DFT results

monoclinic CsScH2P2O8 [P2_1/c] by r2SCAN -> a 5.375 Å, b-axis lattice constant 9.206 Å, c 14.68 Å, density ρ 3.392 g/cm3, mean nearest-neighbor separation 1.517 Å, interaxial angle β in the conventional cell 94.22 °; vs experimental value: a = 5.364, b = 9.16, c = 14.705 Å (single crystal, 295 K, single-crystal X-ray diffraction, on the paper's own axes)
orthorhombic Cr3Al2B2 [Cmmm], +2% biaxial strain in the (001) plane, other dimensions held by PBEsol (remark: not the ground state) -> near-Fermi-level density of states (DOS, window half-width ≈ 0.2 eV) 0.665 states/eV per atom, electron spin polarization in an energy window around EF -14.76 %, highest spin moment of any atom 2.173 μ_B, E(ε) − E(0) 11.48 meV atom⁻¹, average in-plane stress (σxx + σyy)/2 (tensile > 0) 8.531 GPa
Cu6AgAuZn4 [I4/mmm] by PBEsol -> average volume per atom 12.9 Å^3/atom
trigonal ordered PbCd0.5Zn0.5Se2 [P3m1] by HSE06 -> a 4.267 Å, c 16.20 Å, density ρ 5.900 g/cm3, mean nearest-neighbor separation 2.701 Å
orthorhombic CdAl2O4 [Imma], +3% biaxial strain in the (001) plane by HSE06 -> a 5.969 Å, b-axis lattice constant 6.217 Å, c 8.200 Å, density ρ 5.029 g/cm3, mean nearest-neighbor separation 1.887 Å, minimum first-shell distance around Al 1.799 Å
PbZrO3 [R-3] by PBEsol -> average volume per atom 16.5 Å^3/atom; vs experimental value: PbZrO3 (Pbam): volume = 14.27 Å³/atom (100 K, diffraction)
SrAuGe2 [Cmcm], +2% biaxial strain in the (001) plane by BLYP -> near-Fermi-level density of states (DOS, window half-width ≈ 0.2 eV) 0.355 states/eV per atom
GeP2 [Pa-3] by HSE06 -> theoretical Eg 0.00 eV
orthorhombic Ba2CuPd3Zn4 [C222], +2% uniaxial strain along [100] by HSE06 -> theoretical Eg 0.00 eV
cubic NbRuCoIr [F-43m] by AM05+SOC -> total magnetic moment per atom 0.35 μ_B/atom
PrAg2Ga2 [I4/mmm] by PBEsol -> enthalpy of formation -0.36 eV atom⁻¹
TiCuB [P-3m1] by PBEsol (remark: doubtful: the average over energy may be far from the value at the Fermi level itself, and can even change the other way) -> near-Fermi-level density of states (DOS, window half-width ≈ 0.2 eV) 0.474 states/eV per atom
monoclinic LaTlInBiSe4 [P2/m] by r2SCAN -> theoretical direct gap Eg,dir 1.334 eV
S [C2/c], +1.5% biaxial strain in the (100) plane by r²SCAN+D3(BJ) -> average volume per atom 25.6 Å^3/atom; vs experimental value: unstrained S (Fddd): volume = 26.15 Å³/atom (293 K, diffraction)
beta-MnB, +1.5% biaxial strain in the (010) plane, other dimensions held by r2SCAN -> mean nearest-neighbor separation 1.989 Å, minimum first-shell distance around B 1.803 Å, largest B–ligand distance in the first coordination shell 1.803 Å
Ba2AsBr [R-3m] by PBEsol -> minimum optical phonon frequency ω_min at the Γ point (imaginary modes negative) 66.15 cm⁻¹
monoclinic Tl2SnSeTe [P2_1/m], on the lattice of K2SnSeTe by r2SCAN (remark: doubtful) -> photon energy at which the absorption coefficient reaches 10 μm⁻¹ 1.342 eV, 589 nm reflectivity 38.78 %
rhombohedral KCd2Mg2As3 [R-3m] by r2SCAN (remark: doubtful: the gap is so narrow that the bands may be inverted) -> hole conductivity effective mass (directional harmonic mean) 0.106 m0
ZrTaNi4Te6 [Pm] by rev-vdW-DF2 -> near-Fermi-level density of states (DOS, window half-width ≈ 0.4 eV) 0.723 states/eV per atom
trigonal Bi2STeH2 [P-3m1] by RPA@r²SCAN (remark: doubtful: it includes the strain energy of another functional's geometry) -> enthalpy of formation 0.16 eV atom⁻¹
monoclinic H8Mn3P2O12 [P2_1/c] by HSE06 (remark: not the ground state) -> highest spin moment of any atom 4.455 μ_B
tetragonal Cd2B2SiO7 [P-42_1m] by DD-r²SCANH -> theoretical Eg 6.23 eV
Ti2FeCu9 [P4/mmm], on the lattice of Ti2FeNi9 by r2SCAN (remark: doubtful) -> total magnetic moment per atom 0.46 μ_B/atom
rhombohedral Ba2BiNbO6 [R3] by optB88-vdW (remark: doubtful: it includes the strain energy of another functional's geometry) -> enthalpy of formation -2.74 eV atom⁻¹